Simulation summary

formula & space group & case & method & remark & result & expt. \\
\hline
dysprosium sesquioxide & No. 206 & r2SCAN-optimized structure & CAM-B3LYP & 4f levels left out & calculated minimum direct band gap 8.63 eV & band gap = 5.0 eV \\
δ-YH2 & Fm-3m & - & BEEF-vdW, with its ensemble's spread & - & formation enthalpy -0.66 eV per atom & formation enthalpy = -219.6 kJ/mol (quoted from Khatamian and Manchester's Y-H assessment) \\
K$_2$ZnSn$_2$Se$_6$ & No. 130 & - & vdW-DF2 & - & lattice parameter a 8.470 angstrom; unit-cell parameter c 20.484 angstrom & a = 8.151, c = 19.57 Å (293 K, diffraction) \\
NH6AsO4 & I-42d & - & LDA & - & high-frequency dielectric constant 2.66 & - \\